With r²SCAN-L, we obtain for niobium molybdenum chromium nitride (NbMo2CrN2) [P4mm, tetragonal] (+2% isotropic strain within the (001) plane) a net magnetization of 0.33 μB/atom.
Calculations on intermetallic Al2Cu [I41/amd, tetragonal] with r²SCAN yield a mean atomic volume of 14.8 A^3/atom. In experiments on Al2Cu (I4/mcm), the volume is 14.96 Å³/atom (diffraction).
With r²SCAN, we obtain for hafnium platinum selenide (HfPt2Se6) [C2/m, monoclinic] a computed bandgap of 0.71 eV.
With SevenNet-l3i5 (machine-learned potential), we obtain for barium lanthanum oxide (Ba2La2O5) [P21/c, monoclinic] a lowest zone-center optical phonon frequency (negative if imaginary) of 51.42 cm^-1.
With HSE, we obtain for strontium bismuth oxide (SrBi2O6) [P-31m, trigonal] (under 2.5 GPa) a lattice parameter a of 5.527 Å, a unit cell dimension c of 5.274 Å, a crystallographic density D_x of 7.161 g cm⁻³, an average distance from each atom to its closest neighbor of 2.140 Å, a shortest Sr nearest-neighbour distance of 2.534 Å and a largest Sr–ligand distance in the first coordination shell of 2.534 Å. Measurements on SrBi2O6 (P-31m) at ambient pressure find a = 5.541, c = 5.34 Å (diffraction).
With r²SCAN+rVV10, we obtain for Zr3VS2Se6 [P3m1, trigonal] a net magnetization of 0.09 μB/atom.
With PET-OMAD-S (machine-learned potential), we obtain for Cd2SnSiP4 [I-4, tetragonal] (remark: without LO-TO splitting) a highest-frequency Γ mode without LO–TO splitting of 449 cm^-1.
With GGA-PBEsol, we obtain for intermetallic Hf2VW3 [P4/mmm, tetragonal] a C33 of 273.2 GPa, a C44 of 47.76 GPa, a Hill-averaged Poisson ratio of 0.385, a longitudinal wave speed c_L in a polycrystal of 4.104 km s⁻¹, a transverse wave speed c_T in a polycrystalline solid of 1.773 km s⁻¹ and a θ_D from the mean sound velocity of 233.4 K.
Calculations on antimony(V) chloride [P63/mmc, hexagonal] (under 0.5 GPa) with r²SCAN+D3(BJ) yield a mean atomic volume of 29.5 A^3/atom. In the lab, SbCl5 (P63/mmc) at ambient pressure shows a volume of 31.50 Å³/atom (diffraction).
Calculations on intermetallic Ti2TaMoRh2 [P4mm, tetragonal] with GGA-PBEsol yield a lowest zone-center optical phonon frequency (negative if imaginary) of 60.57 cm^-1.
Calculations on intermetallic CoCu2 [P-3m1, trigonal] (+3% isotropic strain within the (0001) plane) with PBEsol+DMFT yield a max. long-lived d moment (PM state) of 0.985 Bohr magnetons, a largest instantaneous d-electron local moment of 1.653 Bohr magnetons and a quasiparticle mass renormalization of 2.742.
Calculations on intermetallic WPt5 [P-62m, hexagonal] with PET-OMAD-S (machine-learned potential) yield a mean atomic volume of 15.0 A^3/atom.
Calculations on PtCuAl [Imma] with GGA-PBEsol yield a crystallographic density D_x of 11.94 g cm⁻³, an average distance from each atom to its closest neighbor of 2.478 Å, a lattice parameter a of 4.695 Å, a lattice parameter b of 5.199 Å, a unit cell dimension c of 6.509 Å and an average Pt-site bond length (16 nearest neighbors) of 2.867 Å.
With GGA-PBEsol, we obtain for barium molybdenum hydride (BaMoH6) [R-3m, rhombohedral] a crystallographic density D_x of 4.722 g cm⁻³, an average distance from each atom to its closest neighbor of 1.922 Å, a lattice parameter a of 5.572 Å, a unit cell dimension c of 9.389 Å and an avg. 1NN shell distance (H site) of 1.826 Å.
With PBEsol+DMFT, we obtain for Co3CuIn4 [P3m1] a max. long-lived d moment (PM state) of 1.357 Bohr magnetons, a largest instantaneous d-electron local moment of 1.754 Bohr magnetons and a quasiparticle mass renormalization of 4.061.
Calculations on intermetallic In2Sn [Fm-3m, cubic] (at the lattice parameters of In2Ge) with GGA-PBEsol yield an avg. Fermi velocity v_F of 9.878 10⁵ m/s.